## trigonal ordered CdTe0.8Se0.2 (P3m1, #156)
evGW0 from r2SCAN results
least direct gap by evGW0: 1.41 eV
experiment: CdTe0.8Se0.2 (alloy, F-43m): band gap 1.43 eV (photoluminescence)

## tetragonal Ca2Ge7O16 (P-4b2, #117)
evGW0 from r2SCAN results
least direct gap by evGW0: 6.36 eV
experiment: optical gap 5.5 eV (powder, diffuse reflectance)

## SrIn2Te2Se2 (Cccm)
evGW0 from r2SCAN results
least direct gap by evGW0: 3.05 eV

## orthorhombic BaZn2O3 (Immm, #71)
evGW0 from r2SCAN results
least direct gap by evGW0: 4.38 eV

## rhombohedral RbHf2(AsO4)3 (R-3c, #167)
evGW0 from r2SCAN results
least direct gap by evGW0: 7.85 eV

## tetragonal BaS3 (P-42_1m, #113)
evGW0 from r2SCAN results
least direct gap by evGW0: 3.26 eV
experiment: BaS3 (P-421m): optical gap 2.6 eV (give or take 0.1, at room temperature, from a Tauc plot of transmittance, on a polycrystalline film)

## monoclinic Y2MoO6
evGW0 from r2SCAN results
least direct gap by evGW0: 4.52 eV

## beta-TaON
evGW0 from r2SCAN results
least direct gap by evGW0: 3.36 eV
experiment: smallest direct gap 2.67 eV (powder, optical)

## tetragonal ordered Ga0.75Al0.25P (I-42m, #121)
evGW0 from r2SCAN results
least direct gap by evGW0: 2.57 eV

## wurtz-stannite Ag2CdSiS4
evGW0 from r2SCAN results
least direct gap by evGW0: 2.56 eV
experiment: band gap 2.56 eV (powder, diffuse reflectance)

## tetragonal WO3 (P4/nmm, #129)
evGW0 from r2SCAN results
least direct gap by evGW0: 1.86 eV
experiment: WO3 (P21/c): smallest direct gap 3.5 eV (direct optical gap, photoelectrochemical)

## tetragonal Sr3Ga2O6 (I4/mmm, #139)
evGW0 from r2SCAN results
least direct gap by evGW0: 4.38 eV

## monoclinic AgCdInS3 (Cm, #8)
evGW0 from r2SCAN results
least direct gap by evGW0: 1.44 eV

## Ga2GeSe (I-42d)
evGW0 from r2SCAN results
least direct gap by evGW0: 1.40 eV

## 1T-HfSe2 (P-3m1)
evGW0 from r2SCAN results
least direct gap by evGW0: 2.63 eV
experiment: smallest direct gap 2.02 eV (1T, reflectivity)

## rhombohedral Li2Ta4O11 (R-3c, #167)
evGW0 from r2SCAN results
least direct gap by evGW0: 5.80 eV